PBE+D3 gives orthorhombic ZnGeAs<sub>2</sub> (No. 33) an average volume per atom of 23.5 Å3/atom. When ZnGeAs2 (I-42d) is measured, the volume is 22.40 Å³/atom (diffraction).

SevenNet-l3i5 (machine-learned potential) predicts that Mg3CTe (Pm-3m) (+1.2% biaxial strain in the (001) plane) has an average volume per atom of 18.5 Å3/atom.

SevenNet-0 (machine-learned potential) predicts that rhombohedral NiCo<sub>2</sub>Ru<sub>2</sub>Si<sub>10</sub> (No. 160) (uniaxial strain ∥ [0001]: +0.75%) has an average volume per atom of 13.8 Å3/atom.

PBEsol gives trigonal TaSiC<sub>2</sub> (No. 156) ((0001) in-plane biaxial strain of -0.5%) an average volume per atom of 12.0 Å3/atom.

PET-OMAD-S (machine-learned potential) gives hexagonal CuBa<sub>2</sub>Te<sub>3</sub> (No. 174) an average volume per atom of 47.5 Å3/atom.

r2SCAN predicts that cubic TaKO<sub>3</sub> has an average volume per atom of 12.8 Å3/atom. Experimentally, it has a volume of 12.69 Å³/atom (298 K, diffraction).

PBE predicts that orthorhombic Mo<sub>2</sub>TaSi<sub>6</sub> (No. 21) has an average volume per atom of 13.9 Å3/atom.

LDA predicts that In2Ga3As3Sb2 (R3m) has an average volume per atom of 26.6 Å3/atom.

LDA gives tetragonal ordered Cd<sub>0.5</sub>Hg<sub>0.5</sub>Te (No. 115) an average volume per atom of 32.9 Å3/atom.

PBE gives rhombohedral AlIn<sub>3</sub>P<sub>2</sub>Sb<sub>2</sub> (No. 160) (uniaxial strain ∥ [11-20]: -0.5%) an average volume per atom of 29.9 Å3/atom.

PBE gives hexagonal Fe<sub>5</sub>Si<sub>3</sub> (No. 193) ((0001) in-plane biaxial strain of -1%) an average volume per atom of 11.2 Å3/atom. In the lab, unstrained Fe5Si3 (P63/mcm) shows a volume of 11.58 Å³/atom (diffraction).

PBEsol predicts that calcite-type MnCO₃ (biaxial ε∥ = +2%, (10-10) plane) has an average volume per atom of 10.2 Å3/atom. When unstrained MnCO3 (R-3c) is measured, the volume is 10.28 Å³/atom (diffraction).

LDA predicts that 2H-CuInO2 (P63/mmc) has an average volume per atom of 13.4 Å3/atom. Experiment gives CuInO2 (R-3m) a volume of 13.60 Å³/atom (diffraction).

PBEsol predicts that Cs2CuBiF6 (P4/mmm) has an average volume per atom of 20.0 Å3/atom.

PBE predicts that Na2MgC2O6 (R-3) has an average volume per atom of 10.9 Å3/atom. In the lab, it shows a volume of 10.54 Å³/atom (diffraction).

PBE+D3(BJ) predicts that tetragonal SbNbS<sub>4</sub> (No. 82) has an average volume per atom of 27.1 Å3/atom.

PBE predicts that tetragonal TiZrSr<sub>2</sub>O<sub>6</sub> (No. 99) has an average volume per atom of 13.6 Å3/atom.

PBEsol gives tetragonal Y<sub>3</sub>Si<sub>6</sub>N<sub>11</sub> (No. 100) (under 9 GPa) an average volume per atom of 11.1 Å3/atom.

PBE predicts that cubic ReCrSr<sub>2</sub>O<sub>6</sub> (No. 225) (remark: doubtful) has an average volume per atom of 12.2 Å3/atom.

rSCAN gives B2 RuZr an average volume per atom of 17.3 Å3/atom. Measurements on it find a volume of 17.21 Å³/atom (diffraction).

r2SCAN+D3(BJ) predicts that orthorhombic Mo<sub>3</sub>TaS<sub>8</sub> (No. 25) (uniaxial strain ∥ [001]: -1.6%) has an average volume per atom of 18.0 Å3/atom.

CHGNet 0.3.0 (machine-learned potential) predicts that rhombohedral Cu<sub>3</sub>Ni (No. 166) ((0001) in-plane biaxial strain of +2%) has an average volume per atom of 11.8 Å3/atom.

PET-OMat-S (machine-learned potential) gives monoclinic NiTiZr<sub>2</sub>Si<sub>4</sub> (No. 6) (uniaxial strain ∥ [010]: -3%) an average volume per atom of 15.5 Å3/atom.

MACE-MPA-0 (machine-learned potential) gives tetragonal Ni<sub>5</sub>CoFe<sub>6</sub> (No. 123) ((001) in-plane biaxial strain of +3%) an average volume per atom of 11.7 Å3/atom.

PET-MAD-S 1.6 (machine-learned potential) predicts that monoclinic Sn<sub>8</sub>SSe<sub>3</sub>Te<sub>4</sub> (No. 12) has an average volume per atom of 29.5 Å3/atom.

PET-MAD-S 1.6 (machine-learned potential) gives YScV2Si4S4 (I4mm) an average volume per atom of 16.1 Å3/atom.

PBE gives tetragonal ZnHg<sub>3</sub>S<sub>2</sub>Se<sub>2</sub> (No. 139) an average volume per atom of 22.1 Å3/atom.

r2SCAN predicts that TiMoGe2 (P-6m2) (+0.8% biaxial strain in the (0001) plane) has an average volume per atom of 16.0 Å3/atom.

PBE predicts that tetragonal Ti<sub>2</sub>SrBaO<sub>6</sub> (No. 123) (uniaxial strain ∥ [001]: +1.6%) has an average volume per atom of 12.7 Å3/atom.

LDA predicts that tetragonal YLaMgO<sub>4</sub> (No. 107) has an average volume per atom of 12.2 Å3/atom.

PBE predicts that Ag2CoSnO4 (C2/m) (spins alternating (110) planes) has an average volume per atom of 13.9 Å3/atom.

PET-OMat-S (machine-learned potential) gives hexagonal V<sub>3</sub>In<sub>3</sub>N<sub>8</sub> (No. 174) an average volume per atom of 15.2 Å3/atom.